DFT results

Task: estimate the HSE06@PBE result for BePdF6 in R-3 (-1.2% biaxial strain in the (0001) plane).
Answer: calculated bandgap 3.7 eV

Q: What does optB88-vdW give for an atomically thin sheet of MoReS4 (+4% biaxial strain in its plane)?
A: The calculated bandgap is 0.0 eV.

Q: What does DFT (r2SCAN) give for K2TaAsO6 in Fm-3m?
A: The calculated bandgap is 2.4 eV.

Q: What does DFT-LDA give for GaAl2N3 in P3m1 (P3m1 order with 17% unlike pairs)?
A: The calculated bandgap is 3.0 eV.
In the lab, GaAl2N3 (alloy, P63mc) shows a band gap of 4.87 eV (film, optical transmittance and reflectance).

Task: estimate the DFT (r2SCAN) result for R-diniobium pentoxide (remark: doubtful: the result may owe much to the strain of another method's geometry).
Answer: calculated bandgap 2.9 eV
In the lab, Nb2O5 (phase not stated) shows a band gap of 3.4 eV (n-type).

Q: What does PBE0@PBE give for Pb2GaSbO6 in P4/mmm?
A: The calculated bandgap is 2.4 eV.

Q: What does B3LYP give for GaAlSb2 in P3m1 (-1% biaxial strain in the (11-20) plane)?
A: The calculated bandgap is 1.2 eV.

Task: estimate the DFT (PBE) result for a sheet of TiSTe (+0.75% uniaxial strain in its plane, at right angles to a shortest lattice vector).
Answer: calculated bandgap 0.0 eV

Task: estimate the HSE06@PBE result for Cd2HgZnS4 in P3m1.
Answer: calculated bandgap 1.6 eV

Q: What does PW91 give for an atomically thin sheet of BiGe2SbS5?
A: The calculated bandgap is 0.7 eV.

Q: What does GFN1-xTB (tight binding) give for an atomically thin sheet of NbW2S5Se (+1.5% uniaxial strain along a shortest lattice vector)?
A: The calculated bandgap is 0.0 eV.

Q: What does DFT (PBE) give for C54-titanium disilicide (+3% biaxial strain in the (010) plane)?
A: The calculated bandgap is 0.0 eV.
In the lab, unstrained TiSi2 (Fddd) shows a band gap of 0 eV (a metal, no gap).

Task: estimate the DFT (PBEsol) result for zinc blende mercury(II) selenide in F-43m (-1.2% biaxial strain in the (001) plane).
Answer: calculated bandgap 0.0 eV
In the lab, unstrained HgSe (F-43m) shows a band gap of 0.0 eV (zero-gap material).

Q: What does DFT (PBE) give for KCo2Hg9 in P6/mmm?
A: The calculated bandgap is 0.0 eV.

Task: estimate the DFT (r2SCAN) result for Hf3Nb4C3N4 in Cm (+1% uniaxial strain along [010], other dimensions held).
Answer: calculated bandgap 0.0 eV

Q: What does DFT (PBEsol) give for HFeO2 in P-1 (at 6 GPa)?
A: The calculated bandgap is 0.2 eV.